DFT results

We ran GGA-PBEsol on the (001) surface of silver phosphide AgP2 in No. 14 (7.1 Å thick layer) and found that its ionization potential is 5.14 eV.
When Sc2Ga4YAlN8 in No. 119 is calculated with PET-MAD-S 1.6 (machine-learned potential), the Hill-averaged shear modulus GH is 62.00 GPa, the aggregate Young's modulus Y (VRH) is 164.7 GPa, the highest Γ-point phonon frequency of the simulation cell is 703.0 cm⁻¹ and the excess enthalpy over a mechanical mixture of P-42m ScGa2AlN4 and P-42m ScGa2YN4 is 33.59 meV per atom.
When antiperovskite La3InN in Pm-3m is calculated with GGA-PBEsol, the mean density of states in a window of roughly ±0.4 eV centred on EF is 0.557 states/eV per atom.
We ran LDA on a sheet of alpha-SnSe in Pnma (3 layers) and found that its electron affinity is 3.92 eV. Experiment gives SnSe (orthorhombic (GeS-type, Pnma)) an electron affinity of 4.03 eV ((100) face, photoemission plus optical absorption).